Simulation summary

r²SCAN+rVV10 gives Li7Ba2Au (R3m) a highest vibration at Γ, without the longitudinal shift of 358 cm⁻¹, a lowest optical vibration of 21 cm⁻¹ and a frequency of Ba in step with its own copies of 47 cm⁻¹. r²SCAN+rVV10 gives Mg3SbN (Pm-3m, no. 221) a highest vibration at Γ, without the longitudinal shift of 465 cm⁻¹, a frequency of the strongest infrared line of 465 cm⁻¹, a share of the strongest infrared line in the strength of all of 56 %, a strength of the strongest infrared line of 2874 km/mol per formula unit and a strength per volume of all the infrared lines of 62.76 km/mol per Å³. r²SCAN+rVV10 predicts that SiCH2Br2 (Cc, no. 9) has a highest vibration at Γ, without the longitudinal shift of 3062 cm⁻¹, a strongest Raman line between 120 and 400 cm⁻¹ of 345 cm⁻¹, a scattering efficiency of the strongest Raman line between 120 and 400 cm⁻¹ of 157.8 10⁻⁹ per cm and steradian, a scattering efficiency of all the Raman lines between 120 and 400 cm⁻¹, longitudinal ones aside of 312.9 10⁻⁹ per cm and steradian and a share of the strongest Raman line between 120 and 400 cm⁻¹ in the spectrum's area of 27 %. r²SCAN predicts that Lu5YNiCu3 (Cm, no. 8) has a highest vibration at Γ, without the longitudinal shift of 174 cm⁻¹, a lowest optical vibration of 53 cm⁻¹ and a frequency of Y in step with its own copies of 115 cm⁻¹. r²SCAN+rVV10 gives CsGe2F7 (P2, no. 3) a highest vibration at Γ, without the longitudinal shift of 700 cm⁻¹, a strongest Raman line between 120 and 400 cm⁻¹ of 157 cm⁻¹, a scattering efficiency of the strongest Raman line between 120 and 400 cm⁻¹ of 52.4 10⁻⁹ per cm and steradian, a scattering efficiency of all the Raman lines between 120 and 400 cm⁻¹, longitudinal ones aside of 155.1 10⁻⁹ per cm and steradian and a share of the strongest Raman line between 120 and 400 cm⁻¹ in the spectrum's area of 22 %. When LiNbO3 (R-3) is measured, the highest zone-centre phonon is 738 cm⁻¹ (powder, Raman scattering). r²SCAN+rVV10 predicts that ferroelectric LiNbO3 (R3c, no. 161) has a highest vibration at Γ, without the longitudinal shift of 891 cm⁻¹, a strongest Raman line between 120 and 400 cm⁻¹ of 252 cm⁻¹, a scattering efficiency of the strongest Raman line between 120 and 400 cm⁻¹ of 964.3 10⁻⁹ per cm and steradian, a scattering efficiency of all the Raman lines between 120 and 400 cm⁻¹, longitudinal ones aside of 3303.9 10⁻⁹ per cm and steradian and a share of the strongest Raman line between 120 and 400 cm⁻¹ in the spectrum's area of 18 %. r²SCAN predicts that AlBr2F (Cmc21, no. 36) has a highest vibration at Γ, without the longitudinal shift of 661 cm⁻¹, a strongest Raman line between 120 and 400 cm⁻¹ of 195 cm⁻¹, a scattering efficiency of the strongest Raman line between 120 and 400 cm⁻¹ of 45.7 10⁻⁹ per cm and steradian, a scattering efficiency of all the Raman lines between 120 and 400 cm⁻¹, longitudinal ones aside of 85.7 10⁻⁹ per cm and steradian and a share of the strongest Raman line between 120 and 400 cm⁻¹ in the spectrum's area of 29 %. r²SCAN predicts that Rb2Sr(SeO3)2 (R-3m, no. 166) has a highest vibration at Γ, without the longitudinal shift of 814 cm⁻¹, a frequency of the strongest infrared line of 742 cm⁻¹, a share of the strongest infrared line in the strength of all of 65 %, a strength of the strongest infrared line of 2618 km/mol per formula unit and a strength per volume of all the infrared lines of 19.47 km/mol per Å³. r²SCAN gives Mg2OsH6 (Fm-3m, no. 225) a highest vibration at Γ, without the longitudinal shift of 2151 cm⁻¹ and a lowest optical vibration of -117 cm⁻¹. As measured, MgWO4 (P2/c) has a highest zone-centre phonon of 917 cm⁻¹ (Raman spectroscopy). r²SCAN gives MgWO4 (P-1, no. 2) a highest vibration at Γ, without the longitudinal shift of 969 cm⁻¹, a strongest Raman line between 120 and 400 cm⁻¹ of 291 cm⁻¹, a scattering efficiency of the strongest Raman line between 120 and 400 cm⁻¹ of 197.8 10⁻⁹ per cm and steradian, a scattering efficiency of all the Raman lines between 120 and 400 cm⁻¹, longitudinal ones aside of 567.6 10⁻⁹ per cm and steradian and a share of the strongest Raman line between 120 and 400 cm⁻¹ in the spectrum's area of 8 %. r²SCAN+rVV10 predicts that KGe2Br5 (I4/mcm, no. 140) has a highest vibration at Γ, without the longitudinal shift of 232 cm⁻¹. r²SCAN predicts that HfZrH (Cmme, no. 67) has a highest vibration at Γ, without the longitudinal shift of 1374 cm⁻¹, a lowest optical vibration of 96 cm⁻¹ and a frequency of H in step with its own copies of 1323 cm⁻¹.